Calculated properties

MACE-MPA-0 (machine-learned potential) predicts that NbC in P-6m2 (on the lattice of NbN) has a bulk modulus B_0 of 475 GPa. In the lab, unstrained NbC (Fm-3m) shows a bulk modulus of 320 GPa (298 K, isothermal).
PET-OMat-S (machine-learned potential) gives monoclinic TaMo2Cu2Al6 intermetallic in No. 8 a bulk modulus B_0 of 137 GPa.
PET-OMat-S (machine-learned potential) gives trigonal iron aluminum tin silicide Fe6Al2SnSi3 in No. 156 a bulk modulus B_0 of 159 GPa.
AM05 gives orthorhombic hafnium silicide HfSi2 in No. 70 a bulk modulus B_0 of 152 GPa.
MACE-MPA-0 (machine-learned potential) gives monoclinic lithium manganese sulfide LiMnS2 in No. 12 (remark: not the ground state; doubtful) a bulk modulus B_0 of 41 GPa.
MACE-MPA-0 (machine-learned potential) predicts that MgLu2Ga in Fm-3m (on the lattice of MgLu2Al) has a bulk modulus B_0 of 52 GPa.
DFT-PBEsol predicts that Li3In in Fm-3m (on the lattice of Li3Hg) has a bulk modulus B_0 of 33 GPa.
PET-MAD-S 1.6 (machine-learned potential) predicts that MoSiC2 in P3m1 has a bulk modulus B_0 of 214 GPa.
DFT-PBE gives trigonal Ga3PAs2 in No. 156 a bulk modulus B_0 of 66 GPa.
PBEsol+D3(BJ) gives zincblende SiC a bulk modulus B_0 of 225 GPa. As measured, it has a bulk modulus of 227 GPa (3C, Raman).
MACE-MPA-0 (machine-learned potential) predicts that rock-salt CrN in Fm-3m (remark: not the ground state) has a bulk modulus B_0 of 145 GPa. Experiment gives it a bulk modulus of 257 GPa (powder, 300 K, synchrotron X-ray diffraction in a large-volume press).
PBE+D3(BJ) gives Na2PbSiO4 in Pmmm a bulk modulus B_0 of 103 GPa.
DFT-PBEsol gives hexagonal potassium mercury antimonide KHgSb in No. 194 a bulk modulus B_0 of 25 GPa.
vdW-DF-cx gives cubic AuLiZn2 intermetallic in No. 225 a bulk modulus B_0 of 93 GPa.
DFT-PBE gives hexagonal rubidium lithium sulfide RbLiS in No. 194 a bulk modulus B_0 of 26 GPa.
PET-OMat-S (machine-learned potential) gives rhombohedral cesium bismuth niobium chloride Cs4BiNbCl12 in No. 166 a bulk modulus B_0 of 5 GPa.
DFT-PBEsol predicts that rocksalt TaC has a bulk modulus B_0 of 346 GPa. As measured, it has a bulk modulus of 330 GPa.
MACE-MPA-0 (machine-learned potential) gives rhombohedral Cs6OI4 in No. 167 a bulk modulus B_0 of 9 GPa.
DFT-PBEsol predicts that HfWC2 in P4/mmm (on the lattice of HfTaC2) has a bulk modulus B_0 of 270 GPa.
PET-OMat-S (machine-learned potential) gives trigonal tantalum niobium carbide Ta2NbC3 in No. 164 a bulk modulus B_0 of 305 GPa.
PET-MAD-S 1.6 (machine-learned potential) gives orthorhombic zirconium niobium silicide ZrNbSi4 in No. 38 a bulk modulus B_0 of 140 GPa.
EAM (force field) predicts that orthorhombic FeCoPdNi intermetallic in No. 47 has a bulk modulus B_0 of 155 GPa.
PET-OMat-S (machine-learned potential) gives cubic perovskite CsMgF3 a bulk modulus B_0 of 64 GPa.
DFT (LDA) predicts that hexagonal GeSe in No. 194 has a bulk modulus B_0 of 66 GPa. Experimentally, GeSe (Pnma) has a bulk modulus of 37.9 GPa.
MACE-MPA-0 (machine-learned potential) gives orthorhombic Fe2Co3Pt3 intermetallic in No. 69 a bulk modulus B_0 of 216 GPa.
SevenNet-l3i5 (machine-learned potential) gives orthorhombic lanthanum hafnium oxide La2Hf2O7 in No. 36 a bulk modulus B_0 of 113 GPa.
PET-OMAD-S+D3(BJ) (machine-learned potential) predicts that cubic tin nitride Sn3N4 in No. 220 has a bulk modulus B_0 of 78 GPa. When Sn3N4 (γ, spinel, Fd-3m) is measured, the bulk modulus is 149 GPa (equation of state).
DFT-r2SCAN predicts that tetragonal rubidium manganese antimonide RbMnSb in No. 129 has a bulk modulus B_0 of 24 GPa.
PET-MAD-S 1.6 (machine-learned potential) gives hexagonal lanthanum telluride LaTe in No. 186 a bulk modulus B_0 of 38 GPa. Experimentally, LaTe (Fm-3m) has a bulk modulus of 60.6 GPa.
MACE-MPA-0 (machine-learned potential) predicts that Cd3SeTe2 in I-4m2 has a bulk modulus B_0 of 35 GPa.
DFT-PBEsol gives B2 ScCu a bulk modulus B_0 of 100 GPa.
rigid-ion Morse (force field) predicts that orthorhombic barium strontium titanium oxide Ba2SrTi3O9 in No. 38 (remark: doubtful) has a bulk modulus B_0 of 164 GPa.